Task: estimate the SevenNet-l3i5 (machine-learned potential) result for rutile-type CaBr2 (P4_2/mnm, #136).
Answer: volume 34.6 Å³ per atom
Experiment gives CaBr2 (Pnnm) a volume of 32.74 Å³/atom (diffraction).

Q: What does GGA-PBEsol give for RbCsC2N2 (Pc, #7) (superlattice with 2/2 periodicity)?
A: The volume is 22.8 Å³ per atom.

Q: What does PET-OMat-S (machine-learned potential) give for hexagonal FeGe?
A: The volume is 14.4 Å³ per atom.
As measured, FeGe (P213) has a volume of 12.89 Å³/atom (diffraction).

Q: What does MACE-MPA-0 (machine-learned potential) give for PtPdB (P2/m, #10) (superlattice with 2/2 periodicity) (remark: doubtful: it relaxed to a cell whose proportions differ from the given one's by over 8%)?
A: The volume is 13.3 Å³ per atom.

Q: What does GGA-PBEsol give for Cu6SiGe (Pmm2, #25) (superlattice with 1/1 periodicity)?
A: The volume is 12.0 Å³ per atom.

Q: What does GGA-PBEsol give for AgAlGaS3Br (Pm) (2 + 2 superlattice)?
A: The volume is 23.1 Å³ per atom.

Q: What does HSE06+D3(BJ) give for 1T-PdSe2 (P-3m1)?
A: The volume is 18.6 Å³ per atom.
Experimentally, PdSe2 (Pbca) has a volume of 21.20 Å³/atom (diffraction).

Task: estimate the r²SCAN result for Zn2NaCsAsP (Pm, #6) (superlattice with 2/2 periodicity).
Answer: volume 25.3 Å³ per atom

Task: estimate the SevenNet-0 (machine-learned potential) result for Ta2ZrHfCr2C6 (Pmm2, #25) (superlattice with 1/1 periodicity).
Answer: volume 11.1 Å³ per atom

Q: What does GGA-PBEsol give for RuPd (P-3m1, #164) (superlattice with 2/2 periodicity)?
A: The volume is 14.0 Å³ per atom.

Task: estimate the PET-OMAD-S (machine-learned potential) result for CdAgNaSe2 (P3m1, #156).
Answer: volume 23.5 Å³ per atom

Task: estimate the r²SCAN result for MgSrBa2Se2S2 (Pm, #6) (superlattice with 1/1 periodicity).
Answer: volume 29.3 Å³ per atom

Task: estimate the N12 result for Nb3Te (Pm-3n, #223).
Answer: volume 17.7 Å³ per atom

Q: What does r²SCAN give for GaInCdZnAg2 (Pm, #6) (superlattice with 1/1 periodicity)?
A: The volume is 19.0 Å³ per atom.

Task: estimate the GGA-PBEsol result for CdMgTe2 (P-3m1, #164) (superlattice with 3/3 periodicity).
Answer: volume 26.6 Å³ per atom

Task: estimate the MACE-MPA-0 (machine-learned potential) result for BaAuAs (P63/mmc).
Answer: volume 28.2 Å³ per atom

Q: What does PET-OMat-S (machine-learned potential) give for Au (P6/mmm, #191)?
A: The volume is 19.3 Å³ per atom.
In experiments on Au (Fm-3m), the volume is 16.96 Å³/atom (diffraction).

Task: estimate the r²SCAN result for SiGeO4 (I-4) (3 + 3 superlattice).
Answer: volume 15.4 Å³ per atom

Q: What does MACE-MPA-0 (machine-learned potential) give for SnCdCuAgSe2S2 (P-4, #81) (superlattice with 2/2 periodicity)?
A: The volume is 25.3 Å³ per atom.

Q: What does MACE-MPA-0 (machine-learned potential) give for MnCoGe (Pnma)?
A: The volume is 13.2 Å³ per atom.

Q: What does PET-OMat-S (machine-learned potential) give for Ru2MoW (P4/mmm, #123)?
A: The volume is 14.9 Å³ per atom.

Q: What does PET-OMat-S (machine-learned potential) give for Co2Ir2SiGe (P4/nmm, #129) (superlattice with 2/2 periodicity)?
A: The volume is 13.1 Å³ per atom.

Q: What does MS-B86bl give for Ni2BC (Amm2) (3 + 3 superlattice)?
A: The volume is 8.1 Å³ per atom.

Q: What does SevenNet-0 (machine-learned potential) give for Ca2Ni3CuSiGe (P3m1) (2 + 2 superlattice)?
A: The volume is 17.7 Å³ per atom.

Q: What does r2SCAN+rVV10 give for Ge2AsP (Amm2, #38) (superlattice with 1/1 periodicity)?
A: The volume is 19.0 Å³ per atom.

Task: estimate the GGA-PBEsol result for Al2Ir (Fm-3m, #225).
Answer: volume 16.7 Å³ per atom

Task: estimate the DFT-LDA result for cubic CaGeO3 perovskite (Pm-3m).
Answer: volume 10.1 Å³ per atom
When CaGeO3 (Pnma) is measured, the volume is 10.32 Å³/atom (diffraction).

Q: What does PET-OMat-S (machine-learned potential) give for Ni2Co3Y (P6/mmm, #191)?
A: The volume is 13.6 Å³ per atom.

Q: What does PET-OMAD-S+D3(BJ) (machine-learned potential) give for BiZnBaH (P3m1, #156)?
A: The volume is 22.5 Å³ per atom.

Q: What does GGA-PBEsol give for MoWPt4 (Pmmn) (2 + 2 superlattice)?
A: The volume is 14.9 Å³ per atom.

Q: What does HSE give for AlS (I4/mmm)?
A: The volume is 17.2 Å³ per atom.

Q: What does WC give for CaCl2 (P4_2/mnm, #136)?
A: The volume is 28.1 Å³ per atom.
When CaCl2 (Pnnm) is measured, the volume is 28.09 Å³/atom (diffraction).